Computed values

Compound & Symmetry & Case & Functional & Remark & Result & observed \\
\hline
Lu-Zn-In compound LuZn$_{2}$In & Fm$\bar{3}$m, No. 225 & - & r²SCAN & - & density of states within about 0.2 eV of the Fermi level 0.217 states/eV per atom; mean Fermi velocity 5.954 10⁵ m/s; resistivity times mean free path, ρλ (mean over directions) 25.16 10⁻¹⁶ Ω m² & - \\
Cu2GeSTeSe & P21 & - & HSE06 & - & calculated smallest direct gap 0.830 eV & - \\
Br1 I1 O1 Sr2 & Ima2, No. 46 & +0.75% (100) biaxial strain & r²SCAN & - & lowest optical phonon at the zone centre (negative if imaginary) 34.79 cm⁻¹; mean electronic relative permittivity 3.363; long-wavelength refractive index (mean over directions) 1.834 & - \\
Rb2CaZnF6 & Fm-3m & - & r²SCAN+D4 & - & volume 15.5 Å³/atom & - \\
Ge1 Si5 Sn2 & Cmm2, No. 35 & - & HSE06 & doubtful: it includes the strain energy of another functional's geometry & formation energy 0.12 eV/atom & - \\
La-Ag-Ni-Zn compound LaAgNiZn & R3m, No. 160 & - & PET-OMat-S (machine-learned potential) & - & formation energy -0.28 eV/atom & - \\
CuAu-ordered CuInS$_{2}$ & - & - & r²SCAN & - & volume 21.2 Å³/atom & CuInS2 (I-42d): volume = 21.20 Å³/atom (diffraction) \\
Al1 As1 In3 P3 & R3m, No. 160 & - & PBEsol & - & formation energy -0.27 eV/atom & - \\
Ga2 In2 S3 Se1 & Cm, No. 8 & - & HSE06+D3(BJ) & without LO-TO splitting & highest zone-center phonon 351 cm-1 & - \\
Cd-Ni compound CdNi & R$\bar{3}$m, No. 166 & - & vdW-DF-C09 & - & volume 15.0 Å³/atom & CdNi (Fd-3m): volume = 15.39 Å³/atom (diffraction) \\
As1 Cu2 P1 Si2 Zr2 & P4mm, No. 99 & - & PET-OMat-S (machine-learned potential) & - & formation energy -0.67 eV/atom & - \\
cadmium mercury zinc telluride Cd$_{3}$HgZn$_{2}$Te$_{6}$ & Cm, No. 8 & +1% (100) biaxial strain & HISS & - & volume 32.8 Å³/atom & - \\
barium titanium oxide BaTi$_{2}$O$_{5}$ & Pmmn, No. 59 & - & WC & - & formation energy -3.36 eV/atom & - \\
NbMoAg₂Al₄ & P-4m2, #115 & at the lattice parameters of NbMoCu₂Al₄ & HSE12s & - & calculated band gap 0.00 eV & - \\
CsBe4P3 & P4/mmm & - & r²SCAN & - & formation energy -0.46 eV/atom & - \\
Ge1 Pb2 Sn1 & P3m1, No. 156 & - & HSE06 & - & formation energy 0.23 eV/atom & - \\
vanadium manganese arsenide VMnAs & P4/nmm, No. 129 & - & optB88-vdW & - & magnetic moment 0.00 μB/atom & - \\
alpha-Co & P6$_{3}$/mmc, No. 194 & uniaxial strain ε = +2% along [1$\bar{1}$00] & r²SCAN & - & density of states within about 0.2 eV of the Fermi level 0.776 states/eV per atom; spin polarisation near the Fermi level -67.63 %; largest spin moment on one atom 1.846 μB; energy relative to the unstrained cell 2.741 meV/atom; uniaxial stress, positive in tension 4.087 GPa & unstrained Co (P63/mmc): ordered moment = 1.72 μB (for Co, 0 K, neutron diffraction) \\
SiGe3N4 & Pm & - & r²SCAN+D3(BJ) & - & static dielectric constant 9.3 & - \\
tungsten niobium carbide WNb$_{3}$C$_{3}$ & R3m, No. 160 & - & PBEsol & doubtful: the average over energy may be far from the value at the Fermi level itself, and can even change the other way & density of states within about 0.2 eV of the Fermi level 0.376 states/eV per atom & - \\
magnesium thorium iodide MgThI$_{6}$ & P$\bar{3}$1m, No. 162 & - & rVV10 & - & formation energy -1.50 eV/atom & - \\
Mo3 S3 Se2 Te1 & P3m1, No. 156 & uniaxial strain ε = -0.8% along [1$\bar{1}$00] & BEEF-vdW & - & energy relative to the unstrained cell 0.737 meV/atom; uniaxial stress, positive in tension -1.267 GPa & - \\
Al3 As1 Bi3 Ga1 & P3m1, No. 156 & using the GaAl$_{3}$AsSb$_{3}$ cell parameters & PBEsol & without LO-TO splitting & highest zone-center phonon 365 cm-1 & - \\
Be2 Cd2 S1 Te3 & P$\bar{4}$m2, No. 115 & - & MACE-MPA-0 (machine-learned potential) & - & elastic constant C44 14.35 GPa; Poisson's ratio (Hill average) 0.359; longitudinal speed of sound in a polycrystal 3.707 km/s; transverse speed of sound in a polycrystal 1.736 km/s; elastic Debye temperature 195.5 K & - \\